Simulation summary

TaFePtNi (P4mm)
functional: DFT-PBE
DOS within ~0.4 eV of EF: 0.950 states/eV per atom
spin polarisation of the electronic states near the Fermi level: -38.65 %
max. atomic spin moment ms: 2.881 μB

Ti2NbTa2C5 (C2/m), neutral Ti vacancy, 30-atom cell
functional: DFT-PBEsol
DOS within ~0.4 eV of EF: 0.264 states/eV per atom

CsMn2P2 (I4/mmm), Cs-site K (K_Cs), 1 out of 5
functional: DFT-r2SCAN
DOS within ~0.4 eV of EF: 0.516 states/eV per atom
spin polarisation of the electronic states near the Fermi level: -41.49 %
total spin magnetic moment of the cell: 20.14 μB
max. atomic spin moment ms: 2.035 μB

RhAl2 (Fm-3m), Al-site Si (Si_Al), 1 out of 16
functional: AM05
DOS within ~0.4 eV of EF: 0.425 states/eV per atom

TaMoS3Se (P3m1), S-site As (As_S) (site 3 of 3), As doping level: 16.7%
functional: RPBE
remark: doubtful: the average over energy may be far from the value at the Fermi level itself, and can even change the other way
DOS within ~0.4 eV of EF: 0.384 states/eV per atom

HfTiC2 (P4/mmm)
functional: DFT-PBEsol
DOS within ~0.4 eV of EF: 0.155 states/eV per atom

W2CTa (R-3m), Ta-site Bi (Bi_Ta), 1 out of 7
functional: DFT-PBEsol
DOS within ~0.4 eV of EF: 0.527 states/eV per atom

IrCo2 (P-3m1), neutral interstitial H atom (H_i), supercell of 27 atoms
functional: DFT-PBEsol
remark: not the ground state
DOS within ~0.4 eV of EF: 1.279 states/eV per atom
spin polarisation of the electronic states near the Fermi level: -23.68 %
total spin magnetic moment of the cell: 29.48 μB
max. atomic spin moment ms: 1.643 μB

W2MoS9 (Cmmm)
functional: DFT-PBE
DOS within ~0.4 eV of EF: 0.605 states/eV per atom

TaSnS2 (P63/mmc)
functional: PW91
DOS within ~0.4 eV of EF: 0.314 states/eV per atom

Ca6SiGeN2 (Fm-3m)
functional: DFT-PBEsol
DOS within ~0.4 eV of EF: 0.688 states/eV per atom
Hill-averaged shear modulus GH: 41.33 GPa
Young's modulus E in the Hill approximation: 101.2 GPa
E_mix (ref. Ca3GeN and Ca3SiN, both Pm-3m): 0.076 meV per atom
Poisson's ratio from the Hill-averaged bulk and shear moduli: 0.225
isotropic aggregate VP: 6.375 km/s

NiAs-type CrTe (11-20), 8.3-Å-thick slab
functional: WC
DOS within ~0.4 eV of EF: 0.443 states/eV per atom
spin polarisation of the electronic states near the Fermi level: 81.33 %
max. atomic spin moment ms: 4.214 μB

C11b Cr2Al (I4/mmm), Si substituting for Al, 20% Si
functional: DFT-PBE
DOS within ~0.4 eV of EF: 0.743 states/eV per atom

WMoC (I-4m2), neutral vacancy on the C sublattice (V_C) (next to 4 Mo and 2 W), supercell of 30 atoms
functional: DFT-r2SCAN
DOS within ~0.4 eV of EF: 0.431 states/eV per atom

Cu3Au-type VPt3
functional: DFT-PBE
DOS within ~0.4 eV of EF: 0.999 states/eV per atom
spin polarisation of the electronic states near the Fermi level: 66.04 %
max. atomic spin moment ms: 1.718 μB
measured: VPt3 (phase not stated): ordered moment = 1 μB (for V, 1.7 K, atomically ordered)

Ta3Al5 (P4/mmm), Al-site Si (Si_Al) (next to 8 Al and 4 Ta), Si doping level: 20%
functional: DFT-r2SCAN
DOS within ~0.4 eV of EF: 0.462 states/eV per atom

HfZr2CN2 (P3m1), O substituting for N (next to 3 Hf and 3 Zr), 1 in 8
functional: SCAN
DOS within ~0.4 eV of EF: 0.272 states/eV per atom

ZrPtSSe3 (P3m1)
functional: LAK
DOS within ~0.4 eV of EF: 0.078 states/eV per atom

Mo4SSeTe6 (Pm)
functional: PBE+D3(BJ)
DOS within ~0.4 eV of EF: 0.364 states/eV per atom

pyrite-type PtSb2, Sb-site Bi (Bi_Sb), Bi doping level: 12.5%
functional: TPSS
DOS within ~0.4 eV of EF: 0.216 states/eV per atom

SrCu2Sb2 (P4/nmm)
functional: DFT-r2SCAN
DOS within ~0.4 eV of EF: 0.285 states/eV per atom

HfC (I4/mmm), C-site N (N_C), 25% N doping, +1% biaxial strain in the (001) plane
functional: DFT-PBEsol
DOS within ~0.4 eV of EF: 0.176 states/eV per atom

ScFeGe (P31m)
functional: DFT (LDA)
DOS within ~0.4 eV of EF: 0.931 states/eV per atom
spin polarisation of the electronic states near the Fermi level: -42.99 %
max. atomic spin moment ms: 2.286 μB
measured: ScFeGe (P-62m): ordered moment = 0.53 μB (for Fe, at 4 K, by neutron diffraction, on a single crystal)

Ta2NbC3 (I4/mmm), C-site B (B_C) (next to 4 Nb and 2 Ta), 1 out of 15
functional: DFT-PBEsol
DOS within ~0.4 eV of EF: 0.306 states/eV per atom

In2AlN2As (Pm)
functional: DFT-r2SCAN
DOS within ~0.4 eV of EF: 0.088 states/eV per atom

Ti2TaNi2Al11 (P4mm), neutral vacancy on the Ni sublattice (V_Ni) (next to 12 Al), supercell of 32 atoms
functional: DFT-PBEsol
DOS within ~0.4 eV of EF: 0.433 states/eV per atom

LiFeAs (P4/nmm)
functional: DFT-PBE
remark: doubtful
DOS within ~0.4 eV of EF: 0.608 states/eV per atom

ZrCl3 (P63/mcm)
functional: r2SCAN+D3(BJ)
remark: doubtful
DOS within ~0.4 eV of EF: 0.214 states/eV per atom

LuTe2 (P4/nmm)
functional: DFT-r2SCAN
remark: doubtful
DOS within ~0.4 eV of EF: 0.127 states/eV per atom

hexagonal Pd2Si
functional: DFT-PBEsol
DOS within ~0.4 eV of EF: 0.214 states/eV per atom

A15 Nb3Pt (Pm-3n)
functional: DFT (LDA)
remark: doubtful
DOS within ~0.4 eV of EF: 1.020 states/eV per atom

MoAs (I41md), As-site P (P_As), 10% P doping, +0.5% biaxial strain in the (001) plane
functional: DFT-PBE
DOS within ~0.4 eV of EF: 0.636 states/eV per atom